At the PBEsol level, MgZn2O3 (space group #139) (+1.6% (001) biaxial strain) shows a volume of 9.8 Å³ per atom.
According to PBEsol, Sc2Se3 (space group C2/m) has a calculated band gap of 0.64 eV. When Sc2Se3 (Fddd) is measured, the band gap is 2.13 eV.
At the HSE06 level, BaLaCu2Sb2 (space group P-3m1) shows a density of states within about 0.2 eV of the Fermi level of 0.457 states/eV per atom.
According to MACE-MPA-0 (machine-learned potential), NaBeN (space group #194) has a volume of 10.6 Å³ per atom.
According to HSE06+BSE, CsK2BiO4 (space group I-42m) (at 5 GPa) has a binding energy of the lowest direct exciton of 1.915 eV and an energy of the lowest bright exciton of 2.107 eV.
According to PET-OMat-S (machine-learned potential), LaZnGa (space group #44) has a lowest optical phonon at the zone centre (negative if imaginary) of 67.77 cm⁻¹.
At the LDA level, TiNbAl6 (space group #65) shows a volume of 15.3 Å³ per atom.
At the PBEsol level, CsKAg2Te2 (space group #164) shows a lowest optical phonon at the zone centre (negative if imaginary) of 35.92 cm⁻¹.
According to rev-vdW-DF2, YCo2SiP (space group #107) has a net magnetic moment of 0.12 μB per atom.
At the HSE06 level, ceria (ceric oxide) (space group #225) (ε_biax = +2% in the (001) plane, all other strains zero) shows a calculated smallest direct gap of 3.434 eV. Experiment gives unstrained CeO2 (cubic fluorite, Fm-3m) a smallest direct gap of 3.27 eV (powder, UV-vis absorption).
According to PBEsol, MgPd5 (space group Cmmm) (at 4.5 GPa) has a volume of 14.4 Å³ per atom.
At the PET-OMAD-S (machine-learned potential) level, In2AlBAs4 (space group #38) (3 GPa) (remark: without LO-TO splitting) shows a highest zone-center phonon frequency of 557 cm⁻¹.
At the SCAN+rVV10 level, fluorite-type CoSi2 (space group Fm-3m) (+2% biaxial strain in the (110) plane) shows a volume of 12.6 Å³ per atom. When unstrained CoSi2 (Fm-3m) is measured, the volume is 12.87 Å³/atom (diffraction).
At the PBEsol level, NiFe5 (space group P2/m) (remark: doubtful) shows a longitudinal speed of sound in a polycrystal of 6.636 km/s, a transverse speed of sound in a polycrystal of 3.906 km/s and an elastic Debye temperature of 592.0 K.
At the r2SCAN+SOC level, ordered PdSi0.75Ge0.25 (space group #6) shows a formation energy of -0.48 eV per atom.
At the r2SCAN-L level, WO3 (tungstia) (space group #60) (6 GPa) shows a calculated smallest direct gap of 1.840 eV. In the lab, WO3 (P21/c) at ambient pressure shows a smallest direct gap of 3.5 eV (direct optical gap, photoelectrochemical).
At the optB86b-vdW level, PtPdTe4 (space group #14) (remark: doubtful: it includes the strain energy of another functional's geometry) shows a formation energy of -0.28 eV per atom.
According to MACE-MPA-0+D3(BJ) (machine-learned potential), YPSe4 (space group P-1) has a volume of 25.7 Å³ per atom.
According to PBEsol, Rb2Sb2STe2Se (space group #1) has an elastic Debye temperature of 103.8 K.
According to PBEsol, Nb3Co4Cu (space group #139) has a bulk modulus of 229 GPa.
According to PET-OMAD-S (machine-learned potential), TiWRu6 (space group #123) has a shear modulus (Hill average) of 124.8 GPa, a Young's modulus (Hill average) of 325.8 GPa, an elastic constant C11 of 397.4 GPa, an elastic constant C12 of 222.9 GPa, an elastic constant C13 of 222.0 GPa and an elastic constant C33 of 381.3 GPa.
At the PET-OMat-S (machine-learned potential) level, InAlAsSb (space group #160) (remark: without LO-TO splitting) shows a highest zone-center phonon frequency of 312 cm⁻¹.
At the AM05 level, Zn3Pt6CoNi2 (space group C2/m) (on the lattice of Mg3Pt6CoNi2) shows a calculated band gap of 0.00 eV.
According to vdW-DF2, K2MgGeSe3S (space group #8) has a volume of 28.6 Å³ per atom.